Computed values

Measurements on SrPbO3 (Pnma) find a volume of 14.54 Å³/atom (diffraction). Calculations on orthorhombic strontium plumbate (Pnma) with rVV10 yield an atomic volume of 16 A^3/atom.
Experiment gives TaC (Fm-3m) a formation enthalpy of -142.7 kJ/mol (298.15 K). Calculations on rock-salt tantalum monocarbide (Fm-3m) with revPBE+D3 yield a ΔEf of -0.7 eV atom⁻¹.
Calculations on vanadium aluminum carbide MAX phase with vdW-DF-cx yield an atomic volume of 12 A^3/atom.
Experiment gives Ta2Ba3Se9 (P21/c) a band gap of 1.6 eV (monoclinic Ba3TM2Se9 type, powder, 298 K, UV-vis diffuse reflectance). With r²SCAN0, we obtain for Ta2Ba3Se9 (P21/c) a computed electronic band gap of 2.8 eV.
With vdW-DF2, we obtain for Ca3WO6 (P21/c) a computed smallest direct gap of 3.25 eV.
Measurements on Na2SO4 (Fddd) find a refractive index of 1.477 (thenardite, at 589 nm) and a size of the birefringence of 0.015 (thenardite, single crystal, at 589 nm). With r²SCAN with independent particles and r²SCAN's gap, at 589 nm, we obtain for thenardite (Na2SO4) (Fddd) (on the r2SCAN structure) an index of refraction of 1.56 and a Δn of 0.0139.
Measurements on NbC (Fm-3m) find a = 4.461 Å (γ, fcc (rock-salt)). With BLYP, we obtain for rock-salt NbC (Fm-3m) a cell length a of 4.539 Å.
In experiments on Rb2S (Fm-3m), the formation enthalpy is -361 kJ/mol, or -1.25 eV/atom (298 K). With PBE, we obtain for cubic rubidium sulphide a ΔEf of -1.0 eV atom⁻¹.